Simulation summary

monoclinic Ir3BiBa2O12 in #12 by r²SCAN -> net magnetization 0.00 μ_B/atom
trigonal Ga2Ir2MgCa in #164 by r²SCAN -> 5d orbital population per Ir atom (occupied states) 8.4, occupied Ir 5d band center relative to the Fermi level -2.31 eV, 4s orbital population per Ga atom (occupied states) 1.4, occupied Ga 4s band center relative to the Fermi level -6.68 eV, 4p orbital population per Ga atom (occupied states) 2.5, occupied Ga 4p band center relative to the Fermi level -2.97 eV
AlP3O9 in P-3c1 by r²SCAN shifted to the HSE06 gap -> ordinary index no at 589 nm (E ⊥ c) 1.55, index of refraction for c-polarized light (589 nm) 1.58; vs lab value: AlP3O9 (amorphous): refractive index = 1.531 (at 546.06 nm, melt-quenched glass)
rhombohedral IrGd6O12 in #148 by r²SCAN -> spacing between the uppermost valence band and the next one of like spin 0.00 eV
MoSe6ICl6 in P-1 by r²SCAN+U+rVV10 -> shortest Se–Se bond length 2.30 Å, minimum molybdenum–chlorine bond distance d_min 2.34 Å, minimum selenium–iodine bond distance d_min 2.76 Å
rhombohedral PtLa2Se in #166 by r²SCAN+rVV10 -> bulk modulus 72 GPa
cubic CsTe2O6 in #227 by r²SCAN -> density of states at the Fermi energy including spin-orbit interaction 0.03 per eV per atom
tetragonal Cu3Pd4Mg in #123 by r²SCAN -> bulk modulus 153 GPa
anti-Ruddlesden-Popper Ba4Sb2O in I4/mmm by r²SCAN+rVV10 -> volume 35.9 Å3/atom; vs lab value: volume = 33.55 Å³/atom (diffraction)
hexagonal Ta3TiS6 in #182 by r²SCAN -> abs(m_spin) on Ti (SOC) 0.81 μ_B, total spin moment (SOC included) 1.02 μB per formula unit
tetragonal UPaO4 in #141 by r²SCAN+U shifted to the HSE06 gap -> ordinary index no at 589 nm (E ⊥ c) 0.34, index of refraction for c-polarized light (589 nm) 1.14
tetragonal Zn4AuPt3La2 in #115 by r²SCAN -> electronic density of states at the Fermi level N(EF) 0.51 per eV per atom
Sr2IrZn6 in P-3m1 by r²SCAN -> electronic density of states at the Fermi level N(EF) 0.40 per eV per atom
monoclinic AgGe2AsS6 in #15 by r²SCAN -> Pugh ratio (K/G) 2.16, longitudinal elastic wave velocity (vl) 3.73 km/s, transverse sound velocity 1.99 km/s, average sound velocity 2.23 km/s, ΘD 235 K, minimum phonon thermal conductivity 0.54 W/(m·K)
tetragonal ZrSrLi2O4 in #121 by r²SCAN -> hole effective mass in the ab plane 6.2 m₀, hole mass parallel to the c-axis 2.7 m₀
cubic NiSr2AsO6 in #225 by r²SCAN+U -> ε2 at 0.5 eV excluding the intraband (Drude) term 3.8, ε2 at 0.75 eV excluding the intraband (Drude) term 14, ε2 at 1 eV excluding the intraband (Drude) term 4.7, ε2 at 1.25 eV excluding the intraband (Drude) term 0.93, ε2 at 1.5 eV excluding the intraband (Drude) term 0.25, ε2 at 2 eV excluding the intraband (Drude) term 0.26
monoclinic Hf3Te4 in #12 by r²SCAN+rVV10 -> mean Bader charge on hafnium atoms 1.45 e, mean Bader charge on tellurium atoms -1.09 e
tetragonal CuZrSiP in #129 by r²SCAN -> worst-axis resistivity scaling figure of merit ρ0 × λ 56.7 ×10⁻¹⁶ Ω m²
CuSbAsO6 in C2/c by r²SCAN+U -> copper electric field gradient (Vzz) -20.5 ×10²¹ V/m², EFG asymmetry parameter η at the Cu site 0.78, magnitude of CQ(Cu) 109 MHz, highest NQR transition frequency for Cu 59.9 MHz, antimony electric field gradient (Vzz) 9.47 ×10²¹ V/m², EFG asymmetry parameter η at the Sb site 0.91
tetragonal Bi4PtMg10 in #87 by r²SCAN+rVV10 shifted to the HSE06 gap -> calculated absorption onset energy minus bandgap 0.21 eV, E_onset (direct absorption, α = 10/μm) 1.34 eV, absorption coefficient at 589 nm from direct transitions 63 per μm, limiting efficiency of a 0.5-micrometre-thick solar cell based on the direct absorption spectrum 17.5 %
B32 CdLi by r²SCAN -> 4d orbital population per Cd atom (occupied states) 10, occupied Cd 4d band center relative to the Fermi level -9.05 eV
triclinic CoSnF6·6H2O in #2, 119Sn Mössbauer effect by r²SCAN+rVV10 -> isomer shift at Sn nuclei (CaSnO3 or SnO2 standard) -0.29 mm/s, QS(Sn) -0.02 mm/s, tin electric field gradient (Vzz) 0.23 ×10²¹ V/m², EFG asymmetry parameter η at the Sn site 0.54
cubic InIrNiSc in #216 by r²SCAN -> density of states at the Fermi energy including spin-orbit interaction 0.59 per eV per atom
monoclinic germanium antimonide in #12 by r²SCAN+rVV10 shifted to the HSE06 gap -> n(589 nm) at 30° from c 4.85, b-axis refractive index at 589 nm 4.95, index of refraction at 40° to the a-axis for a wavelength of 589 nm 5.02